AlMnZr (No. 63) | DFT-r2SCAN | largest atomic moment: 3.48 μB | magnetisation: 0.09 T | size of the spin polarisation at Fermi level: 25 % | lead of parallel spins over the best other order: -24 meV per magnetic atom
Mn9Si2B8 (Immm) | DFT-r2SCAN (remark: the magnetic order is undecided) | largest atomic moment: 2.27 μB | magnetisation: 0.64 T | size of the spin polarisation at Fermi level: 13 % | lead of parallel spins over the best other order: -19.1 meV per magnetic atom
Sc2Ti2C3 (C2/m) | DFT-r2SCAN (remark: the magnetic order is undecided) | largest atomic moment: 0.03 μB | magnetisation: 0.04 T | size of the spin polarisation at Fermi level: 52 %
Gd8Ti4O19 (P-1) | DFT-r2SCAN (remark: the magnetic order is undecided) | largest atomic moment: 6.88 μB | magnetisation: 0.00 T | lead of parallel spins over the best other order: -3 meV per magnetic atom
Se₂₇Zn₂₆Zr (No. 216) | r2SCAN+rVV10 (remark: the magnetic order is undecided) | largest atomic moment: 0.90 μB | magnetisation: 0.02 T
Ca₂FeMo₂NiO₁₂Sr₂ (No. 14) | DFT-r2SCAN | largest atomic moment: 3.67 μB | magnetisation: 0.10 T | size of the spin polarisation at Fermi level: 100 % | lead of parallel spins over the best other order: -21 meV per magnetic atom
Br₆GdK₃ (No. 14) | DFT-r2SCAN (remark: the magnetic order is undecided) | largest atomic moment: 6.97 μB | magnetisation: 0.22 T | lead of parallel spins over the best other order: 0.0 meV per magnetic atom
Co₃Ni₂ (No. 213) | DFT-r2SCAN | largest atomic moment: 2.03 μB | magnetisation: 1.50 T | size of the spin polarisation at Fermi level: 75 % | lead of parallel spins over the best other order: 164 meV per magnetic atom; vs measured: Ni0.4Co0.6 (alloy, fcc, Fm-3m): saturation magnetisation = 1.4 T
MgNi4O8 (R-3m) | r2SCAN+U+rVV10 | largest atomic moment: 1.70 μB | magnetisation: 0.00 T | lead of parallel spins over the best other order: -5 meV per magnetic atom
Bi₃C₄Ti₇ (No. 71) | r2SCAN+rVV10 (remark: the magnetic order is undecided) | largest atomic moment: 0.39 μB | magnetisation: 0.05 T | size of the spin polarisation at Fermi level: 8 % | lead of parallel spins over the best other order: -4.6 meV per magnetic atom
Nb2NSe2 (R-3m) | r2SCAN+rVV10 (remark: the magnetic order is undecided) | largest atomic moment: 0.08 μB | magnetisation: 0.05 T | size of the spin polarisation at Fermi level: 15 %
As₆GdIn₁₇Se₃₅Te (No. 1) | r2SCAN+rVV10 (remark: the magnetic order is undecided) | largest atomic moment: 6.98 μB | magnetisation: 0.05 T | lead of parallel spins over the best other order: 0.0 meV per magnetic atom
F₈Ni₅O (No. 12) | r2SCAN+U | largest atomic moment: 1.75 μB | magnetisation: 0.00 T | lead of parallel spins over the best other order: -27 meV per magnetic atom
CuO₆V₂ (No. 15) | DFT-HSE06 (remark: the magnetic order is undecided) | largest atomic moment: 0.77 μB | magnetisation: 0.00 T; vs measured: CuO6V2 (triclinic, P-1): ordered moment = 0.7 μB (for Cu, 0 K, powder neutron diffraction with NMR extrapolation)
Nb₂NiO₉Sr₃ (No. 165) | DFT-r2SCAN | largest atomic moment: 1.66 μB | magnetisation: 0.00 T | lead of parallel spins over the best other order: -3 meV per magnetic atom
Ni2SeS (R3m) | DFT-r2SCAN | largest atomic moment: 0.57 μB | magnetisation: 0.01 T | size of the spin polarisation at Fermi level: 11 % | lead of parallel spins over the best other order: -7 meV per magnetic atom
CoI₂O₆ (No. 143) | r2SCAN+U (remark: the magnetic order is undecided) | largest atomic moment: 2.62 μB | magnetisation: 0.00 T | lead of parallel spins over the best other order: 0.0 meV per magnetic atom
In₃SSe₄ (No. 166) | r2SCAN+rVV10 (remark: the magnetic order is undecided) | largest atomic moment: 0.31 μB | magnetisation: 0.00 T | size of the spin polarisation at Fermi level: 0.00 % | lead of parallel spins over the best other order: -1 meV per magnetic atom
K8FeSb7S16 (P-1) | r2SCAN+rVV10 | largest atomic moment: 3.50 μB | magnetisation: 0.00 T | lead of parallel spins over the best other order: -191 meV per magnetic atom
Au₂CoFe₆ (No. 71) | DFT-r2SCAN | largest atomic moment: 3.03 μB | magnetisation: 1.90 T | size of the spin polarisation at Fermi level: 47 % | lead of parallel spins over the best other order: 48 meV per magnetic atom
BaRuO3 (Pmn21) | r2SCANh | largest atomic moment: 0.80 μB | magnetisation: 0.00 T; vs measured: BaRuO3 (3C cubic perovskite, Pm-3m): saturation moment per atom = 0.16 μB
CrMgN₂ (No. 166) | DFT-r2SCAN | largest atomic moment: 1.89 μB | magnetisation: 0.63 T | lead of parallel spins over the best other order: 10 meV per magnetic atom
CoCuPt₂ (No. 123) | DFT-r2SCAN | largest atomic moment: 2.22 μB | magnetisation: 0.00 T | size of the spin polarisation at Fermi level: 0.00 % | lead of parallel spins over the best other order: -24 meV per magnetic atom
CuO (No. 131) | r2SCAN+U+rVV10 | largest atomic moment: 0.64 μB | magnetisation: 0.00 T | lead of parallel spins over the best other order: -25 meV per magnetic atom; vs measured: CuO (C2/c): ordered moment = 0.6 μB (for Cu, approximate)